DFT results

Q: What does WC give for kagome LuMn6Sn6 (P6/mmm) (+1% biaxial strain in the (0001) plane)?
A: The calculated bandgap energy is 0.00 eV.

Measurements on HfO2 (P21/c) find a volume of 11.53 Å³/atom (diffraction).
Q: What does PBEsol give for monoclinic HfO2 (No. 14)?
A: The volume per atom is 11.3 Å3/atom.

Q: What does r2SCAN+D3(BJ) give for CuSe (No. 216)?
A: The density of electronic states g(E) within roughly 0.2 eV on either side of the Fermi level is 0.775 states/eV per atom, the average vF is 5.483 10⁵ m/s and the relative energy E_rel (reference: P63/mmc structure) is -0.76 meV/atom.

Task: estimate the r2SCAN result for HfZr3S8 (No. 215) (remark: doubtful).
Answer: directionally averaged hole effective mass (harmonic mean) 0.857 m_0

Task: estimate the rigid-ion Morse (force field) result for Ba2SnTiO6 (P4/mmm) (-0.5% biaxial strain in the (110) plane).
Answer: E_strain 0.695 meV/atom and mean in-plane stress (negative in compression) -1.668 GPa

Q: What does PBE give for MnS (No. 194) (P = 9 GPa)?
A: The total magnetic moment per atom is 0.00 μ_B/atom.

Q: What does PBE give for Na6SnWO8 (No. 3) (remark: doubtful: it includes the strain energy of another functional's geometry)?
A: The formation energy from the elements is -1.85 eV atom⁻¹.

Task: estimate the r2SCAN result for Hg2MnAs2O9 (I4cm).
Answer: total magnetic moment per atom 0.21 μ_B/atom

Task: estimate the r2SCAN result for TiWO5 (No. 107) (remark: doubtful).
Answer: directionally averaged hole effective mass (harmonic mean) 1.448 m_0

Q: What does r2SCAN give for HgY (Pm-3m)?
A: The density of electronic states g(E) within roughly 0.2 eV on either side of the Fermi level is 0.737 states/eV per atom, the average vF is 4.978 10⁵ m/s, the Hill-averaged shear modulus GH is 31.48 GPa, the E_VRH is 82.65 GPa, the elastic stiffness coefficient c11 is 101.7 GPa and the elastic stiffness coefficient c12 is 59.48 GPa.

Task: estimate the PBE+D3(BJ) result for cubic perovskite CsHgF3 (biaxially strained by +1% in the (001) plane).
Answer: calculated smallest valence-to-conduction band gap at the same k-point 2.857 eV

Q: What does WC give for η′-Cu6Sn5 (biaxially strained by -1.5% in the (001) plane)?
A: The density of electronic states g(E) within roughly 0.4 eV on either side of the Fermi level is 0.320 states/eV per atom.

Q: What does PBE give for CuGaPCl (No. 160) (+4.5% uniaxial strain parallel to [0001])?
A: The E_strain is 10.45 meV/atom and the uniaxial stress σ (positive in tension) is 3.635 GPa.

Q: What does B3LYP give for GaAlN2 (No. 8) (Cm configuration, 44% heteroatomic pairs)?
A: The calculated bandgap energy is 4.73 eV.

Q: What does PBE give for Sc6Cr2CN (No. 225)?
A: The density of electronic states g(E) within roughly 0.2 eV on either side of the Fermi level is 1.129 states/eV per atom, the degree of spin polarisation around EF is 14.91 %, the Hill-averaged shear modulus GH is 48.24 GPa, the E_VRH is 123.0 GPa, the elastic stiffness coefficient c11 is 141.0 GPa and the elastic stiffness coefficient c12 is 66.41 GPa.

Experiment gives unstrained SiC (cubic, F-43m) an electron mass of 0.345 m_e (average mass at X valley).
Task: estimate the PBE result for 3C-SiC (F-43m) (-0.75% uniaxial strain along [110]).
Answer: electron band mass 0.29 m_0

Experiment gives LaMnO3 (Pnma) a volume of 12.24 Å³/atom (298 K, diffraction).
Task: estimate the CHGNet 0.3.0 (machine-learned potential) result for LaMnO3 (No. 221).
Answer: volume per atom 12.3 Å3/atom

Q: What does PBE+U give for LuEu2Ni7C2 (No. 194)?
A: The formation energy from the elements is -0.15 eV atom⁻¹.

Q: What does r2SCAN give for RbBSe3 (P21/c) (-0.8% biaxial strain in the (100) plane)?
A: The directionally averaged hole effective mass (harmonic mean) is 1.136 m_0, the E_strain is 0.541 meV/atom and the mean in-plane stress (negative in compression) is -0.365 GPa.

Q: What does PBE give for Cu3Co2Ni3 (P-4m2) (remark: doubtful: it includes the strain energy of another functional's geometry)?
A: The formation energy from the elements is 0.10 eV atom⁻¹.

Task: estimate the RPBE result for InAl2GaPAs3 (No. 6) (remark: doubtful).
Answer: electron band mass 0.11 m_0

Q: What does MACE-MPA-0 (machine-learned potential) give for FeAl2B6 (No. 12)?
A: The volume per atom is 8.1 Å3/atom.

Task: estimate the PBE+D3(BJ) result for 1T-ZrSe2.
Answer: relative energy E_rel (reference: P42/nmc structure) -241.8 meV/atom

Q: What does LDA give for InAlO3 (No. 161)?
A: The calculated smallest valence-to-conduction band gap at the same k-point is 2.193 eV.

Experiment gives Ga2Se3 (Cc) at ambient pressure a volume of 24.56 Å³/atom (diffraction).
Task: estimate the PBE result for Ga2Se3 (No. 167) (P = 0.5 GPa).
Answer: volume per atom 22.7 Å3/atom

Q: What does PBE give for NbWTe4 (P-6m2) (+1% uniaxial strain along [1-100])?
A: The density of electronic states g(E) within roughly 0.2 eV on either side of the Fermi level is 0.561 states/eV per atom.

Experimentally, AgCl (rock-salt, Fm-3m) has a band gap of 3.2 eV (300 K, indirect).
Task: estimate the PBE result for AgCl (No. 186).
Answer: calculated bandgap energy 1.30 eV

Task: estimate the PBEsol result for Gd2Au2GaP (No. 187) (P = 8 GPa).
Answer: volumetric strain -7.405 %

Task: estimate the PBEsol result for CuPt-ordered In2AsSb (biaxially strained by -0.5% in the (10-10) plane).
Answer: E_strain 0.431 meV/atom and mean in-plane stress (negative in compression) -0.437 GPa

Task: estimate the AM05 result for Fe3Ir6GeSi2 (No. 164).
Answer: total magnetic moment per atom 0.85 μ_B/atom

Q: What does PBE+U give for Ca3ScMnO6 (No. 15)?
A: The volume per atom is 12.5 Å3/atom.

Q: What does PBE+D3 give for Ba2HgZnO4 (P4/mmm) (-1% biaxial strain in the (001) plane)?
A: The volume per atom is 18.6 Å3/atom.